Calculated properties

monoclinic CdSbS2Br (C2/m, monoclinic), -1.5% uniaxial deformation along [100]; PBEsol; average volume per atom: 23.7 Å^3/atom; vs experimental value: unstrained CdSbS2Br (C2/m): volume 24.56 Å³/atom (293 K, diffraction)